Computed values

the (100) BaMg₂Si₂ surface [I4/mmm, No. 139] (thickness t = 9.2 Å) was studied in r²SCAN+SOC, where its N(E) within ~0.2 eV of EF equals 0.303 states/eV per atom.
A (100)-oriented slab of Ag₃BaIn (approximately 8 Å thick, with Cu on the outermost Ag sites) was studied in HSE06, where its N(E) within ~0.2 eV of EF equals 0.438 states/eV per atom.
Within LDA, the (101̄0) Al₃RhRu₂ surface [P3̄m1, No. 164] (thickness t = 18.2 Å) is found to have a N(E) within ~0.2 eV of EF of 0.634 states/eV per atom.
the (010) HfNiSi₃Ti surface [Amm2, No. 38] (thickness t = 7.4 Å) was studied in r2SCAN, where its N(E) within ~0.2 eV of EF equals 0.633 states/eV per atom.
The (100) surface of BaMnCoP2 [I-4m2] (3.8 Å film) was studied in r2SCAN, where its N(E) within ~0.2 eV of EF equals 0.518 states/eV per atom, its spin polarization near the Fermi level equals -1.02 % and its highest spin moment of any atom equals 3.751 μ_B.
Within HSE06, CaGePtSi₂ [I4mm, No. 107] is found to have a N(E) within ~0.2 eV of EF of 0.233 states/eV per atom.
Within r2SCAN, the (100) C₃Hf₂Zr surface [I4/mmm, No. 139] (thickness t = 9.8 Å) is found to have a N(E) within ~0.2 eV of EF of 0.255 states/eV per atom.
the (100) beta-BMo surface [Cmcm, No. 63] (thickness t = 7.8 Å) was studied in vdW-DF3-opt2, where its N(E) within ~0.2 eV of EF equals 0.655 states/eV per atom.
A two-dimensional structure of HfS₂Se₂V [Pm, No. 6] (2 ML) was studied in r2SCAN, where its N(E) within ~0.2 eV of EF equals 0.275 states/eV per atom, its spin polarization near the Fermi level equals 67.96 % and its highest spin moment of any atom equals 1.345 μ_B.
Within HSE06, the (100) Fe₂NiPd₃ surface [C2/m, No. 12] (thickness t = 11.8 Å) is found to have a N(E) within ~0.2 eV of EF of 0.311 states/eV per atom, a spin polarization near the Fermi level of -44.37 % and a highest spin moment of any atom of 3.614 μ_B.
Within HSE06, the (101) CrNNb surface [P4/nmm, No. 129] (thickness t = 5.5 Å) is found to have a N(E) within ~0.2 eV of EF of 0.338 states/eV per atom.
Ga₃GeLa₃ [Imm2, No. 44] was studied in HSE06, where its N(E) within ~0.2 eV of EF equals 0.523 states/eV per atom.
Within BLYP, AgCuIn₂Ni₂ [P3m1, No. 156] is found to have a N(E) within ~0.2 eV of EF of 0.475 states/eV per atom.
Within r²SCAN+SOC, the (100) NZnZr₂ surface [Cmcm, No. 63] (thickness t = 4.9 Å) is found to have a N(E) within ~0.2 eV of EF of 0.903 states/eV per atom.
Within mBEEF, the (311) surface of RuRh3 [Pm-3m] (9.1 Å film) is found to have a N(E) within ~0.2 eV of EF of 1.459 states/eV per atom.
Within r2SCAN, GeSn [P6₃mc, No. 186] is found to have a N(E) within ~0.2 eV of EF of 0.016 states/eV per atom.
the (101) Au₃Ca₂Sr surface [P4/mmm, No. 123] (thickness t = 3.4 Å) was studied in PBEsol, where its N(E) within ~0.2 eV of EF equals 0.678 states/eV per atom.
Within r2SCAN, the (110) Au₃V₂ surface [P4/nmm, No. 129] (thickness t = 9.3 Å) (remark: not the ground state; doubtful: the cells may be in different spin or electronic states, so their differences needn't come from the stated change) is found to have a N(E) within ~0.2 eV of EF of 0.645 states/eV per atom and a spin polarization near the Fermi level of 17.47 %.
Within r2SCAN, the (001) rock-salt SbY surface (thickness t = 9.2 Å) is found to have a N(E) within ~0.2 eV of EF of 0.088 states/eV per atom.
the (100) Ga₂MgPtSr surface [Imm2, No. 44] (thickness t = 8.7 Å) was studied in HSE03, where its N(E) within ~0.2 eV of EF equals 0.570 states/eV per atom.
Within PBEsol, the (110) Ca₄Sr₃Zn surface [P4/mmm, No. 123] (thickness t = 13.7 Å) is found to have a N(E) within ~0.2 eV of EF of 1.238 states/eV per atom.
Nb₅Ti [Cmmm, No. 65] was studied in r²SCAN+SOC, where its N(E) within ~0.2 eV of EF equals 1.464 states/eV per atom.
Experimentally, AsCoNdO (P4/nmm) has an ordered moment of 1.39 μB (tetragonal ZrCuSiAs type, for Nd, 0.3 K, powder neutron diffraction). Within PBEsol+SOC, AsCoNdO [P4/nmm, No. 129] is found to have a N(E) within ~0.2 eV of EF of 1.825 states/eV per atom, a highest spin moment of any atom of 2.806 μ_B and a largest single-atom μ_orb (magnitude) of 2.148 μ_B.
Within optPBE-vdW, the (112̄0) C₃NbTa₂W surface [R3m, No. 160] (thickness t = 6.2 Å) is found to have a N(E) within ~0.2 eV of EF of 0.607 states/eV per atom.
Mg3PtPd2 [P4/mmm] was studied in r2SCAN, where its N(E) within ~0.2 eV of EF equals 0.240 states/eV per atom.
the (110) Al₄Ir₂NiRu surface [P4mm, No. 99] (thickness t = 8.4 Å) was studied in PBEsol, where its N(E) within ~0.2 eV of EF equals 0.498 states/eV per atom.
Within OFR2, In₃Mg₂Pd₂ [C2/m, No. 12] is found to have a N(E) within ~0.2 eV of EF of 0.281 states/eV per atom.
Within PBEsol, a (101̄0)-oriented slab of InMgNi₂ (thickness ≈ 11 Å, indices referred to the ordered cell, Ga substituted for the outermost In) is found to have a N(E) within ~0.2 eV of EF of 0.734 states/eV per atom.
Within LDA, the (110) surface of ZrNb4Mn5 [P4/mmm] (8.6 Å film) is found to have a N(E) within ~0.2 eV of EF of 0.978 states/eV per atom, a spin polarization near the Fermi level of -27.53 % and a highest spin moment of any atom of 1.540 μ_B.
the (110) MgTi₂Zr₃ surface [P4/mmm, No. 123] (thickness t = 4.3 Å) was studied in PBEsol, where its N(E) within ~0.2 eV of EF equals 1.160 states/eV per atom.
Within LDA, the (100) MnPt₇Si₂ surface [I4/mmm, No. 139] (thickness t = 5.9 Å) (remark: not the ground state) is found to have a N(E) within ~0.2 eV of EF of 0.623 states/eV per atom, a spin polarization near the Fermi level of 8.08 % and a highest spin moment of any atom of 4.229 μ_B.
the (100) Cu₃Pd₂Y₂ surface [C2/m, No. 12] (thickness t = 4.4 Å) was studied in LDA, where its N(E) within ~0.2 eV of EF equals 0.451 states/eV per atom.